First-principles data

| compound | symmetry | case | lab value | method | remark | net magnetic moment μ [μB/atom] |
|---|---|---|---|---|---|---|
| GaRu2Cr | Fm-3m, no. 225 | - | - | r2SCAN | - | 0.32 |
| CrRbS2 | R3m, no. 160 | (10-10) plane strained biaxially by -2% | - | PBEsol0 | - | 0.75 |
| InFeF6 | P-1 | -1% uniaxial strain along [11-20] | - | HSE06 | - | 0.00 |
| A-gadolinia | - | +3.38% shear deformation between [1-100] and [0001] | - | TASK | - | 2.80 |
| nickel(II) tungstate | P2/c, no. 13 | (010) plane strained biaxially by -0.75% | - | r2SCAN+rVV10 | not the ground state | 0.33 |
| Ag4RuTi3 | P4/mmm, no. 123 | - | - | PBEsol+SOC | - | 0.09 |
| Ga2Ru3Mn | P-3m1, no. 164 | - | - | r2SCAN+rVV10 | - | 0.40 |
| Ni3Ag2Co3 | P3m1, no. 156 | - | - | HSE12s | doubtful: the cell isn't fully relaxed | 1.25 |
| PtMnBr6 | R-3, no. 148 | - | - | TASK | - | 0.00 |
| GaCo2Hf | Fm-3m, no. 225 | - | saturation moment per atom = 0.15 μB | AM05 | - | 0.23 |
| CoCs2Cl5F | I4mm, no. 107 | - | - | WC | - | 0.11 |
| Ni9GaGe2 | P-3m1 | - | - | LDA | - | 0.00 |
| CuSrO6I | P312, no. 149 | - | - | r2SCAN+D4 | - | 0.22 |
| L21 GaFe2Mn | Fm-3m, no. 225 | - | - | LDA | not the ground state | 0.52 |
| Fe3V5 | Cmmm, no. 65 | - | - | PBEsol | - | 0.03 |
| Cu2NiSnO4 | P2/m | - | - | PBEsol+SOC | - | 0.25 |
| TiAl3-type Pt3V | - | +1.5% [110] uniaxial strain | unstrained Pt3V (I4/mmm): saturation moment per atom = 0.025 μB (4.2 K, high-field magnetization to 150 kOe) | HSE06 | - | 0.30 |
| AuNi | P4/nmm, no. 129 | at 6 GPa | - | LDA | - | 0.21 |
| InRuBa2O6 | Fm-3m, no. 225 | (111) plane strained biaxially by +0.5% | - | r2SCAN+D3(BJ)-ATM | not the ground state | 0.30 |
| L10 MnPt | - | - | - | r2SCAN+rVV10 | - | 0.00 |
| Au3Cr | Pm-3m, no. 221 | - | - | r2SCAN-L | - | 1.14 |
| PtFeMn | Imm2, no. 44 | - | - | EV93 | not the ground state | 2.17 |
| EuPtSn2Si | I4mm | - | - | r2SCAN | - | 1.38 |
| CuCo2Ti3 | P-3m1, no. 164 | - | - | HSE06 | doubtful | 0.15 |